{"compound": "(11-20)-oriented RbAlPH surface", "space_group": "P63mc, hexagonal", "system": "thickness t = 9.9 Å", "method": "HSE03", "calculated band gap [eV]": 2.19}
{"compound": "(0001)-oriented IrAl3 surface", "space_group": "P63/mmc, hexagonal", "system": "thickness t = 7.7 Å", "method": "rMS-RPBEl", "calculated band gap [eV]": 0.00}
{"compound": "(110)-oriented Nb2VMo surface", "space_group": "F-43m, cubic", "system": "thickness t = 8.9 Å", "method": "HSE06", "calculated band gap [eV]": 0.00}
{"compound": "ScSeS", "space_group": "P-1", "system": "(100) surface, 3.7 Å film", "method": "HSE06", "calculated band gap [eV]": 1.47}
{"compound": "CaYLi2Pb2", "space_group": "C2/m, monoclinic", "method": "HSE06", "calculated band gap [eV]": 0.00}
{"compound": "(100)-oriented CoPS surface", "space_group": "Pca21, orthorhombic", "system": "thickness t = 10.7 Å", "method": "HSE12s", "calculated band gap [eV]": 1.24, "observed": "bulk CoPS (pyrite-type derivative, tetragonal): band gap = 0.4 eV (298 K)"}
{"compound": "(10-10)-oriented TiRhAs surface", "space_group": "P-62m, hexagonal", "system": "thickness t = 16.7 Å", "method": "PBEsol", "calculated band gap [eV]": 0.00}
{"compound": "CaFe2C2", "space_group": "Fddd, orthorhombic", "method": "r2SCAN", "calculated band gap [eV]": 0.00}
{"compound": "Bi4SnSiO10", "space_group": "Cm, monoclinic", "method": "LDA", "calculated band gap [eV]": 2.15}
{"compound": "(110)-oriented anatase TiO2 surface", "space_group": "I41/amd, tetragonal", "system": "thickness t = 4.0 Å", "method": "WC", "calculated band gap [eV]": 1.86, "observed": "bulk TiO2 (anatase, I41/amd): band gap = 3.2 eV"}
{"compound": "BeCd3Te4", "space_group": "P-43m, cubic", "method": "DD-r²SCANH", "calculated band gap [eV]": 2.24}
{"compound": "half-Heusler ZrNiGe", "method": "HSE06", "calculated band gap [eV]": 0.83}
{"compound": "(11-20)-oriented Hf4GaGeC2 surface", "space_group": "P-6m2, hexagonal", "system": "thickness t = 8.2 Å", "method": "HISS", "calculated band gap [eV]": 0.00}
{"compound": "Sc3SiSe", "space_group": "P21/m", "system": "(001) surface, 15.1 Å film", "method": "optB86b-vdW", "calculated band gap [eV]": 0.00}
{"compound": "Ta7Cr6", "space_group": "R-3m, rhombohedral", "method": "HSE06", "calculated band gap [eV]": 0.00}
{"compound": "SrAu2Al2", "system": "thin film exposing the (100) face, thickness ≈ 9 Å, indices referred to the ordered cell, Ge substituted for the outermost Al", "method": "r2SCAN", "calculated band gap [eV]": 0.00}
{"compound": "Ta2MoCN2", "space_group": "Pm", "method": "HSE12s", "calculated band gap [eV]": 0.00}
{"compound": "MgZn2CdO4", "space_group": "Pmmm, orthorhombic", "method": "HSE06", "calculated band gap [eV]": 2.26}
{"compound": "(11-20)-oriented CdTiTeO6 surface", "space_group": "P312, trigonal", "system": "thickness t = 10.3 Å", "method": "HSE06", "calculated band gap [eV]": 3.70}
{"compound": "Sc2As", "space_group": "P4/nmm, tetragonal", "method": "r²SCAN+SOC", "calculated band gap [eV]": 0.00}
{"compound": "BaSrCd4", "space_group": "F-43m, cubic", "method": "PBEsol", "calculated band gap [eV]": 0.00}
{"compound": "(10-11)-oriented Hf3N2 surface", "space_group": "R-3c, rhombohedral", "system": "thickness t = 4.6 Å", "method": "r2SCAN", "calculated band gap [eV]": 0.00}
{"compound": "Ta3Ru4Al", "space_group": "R-3m", "system": "(11-20) surface, 8.7 Å film", "method": "HSE06", "calculated band gap [eV]": 0.00}
{"compound": "BaGaAl", "space_group": "P4/nmm, tetragonal", "method": "rSCAN", "calculated band gap [eV]": 0.00}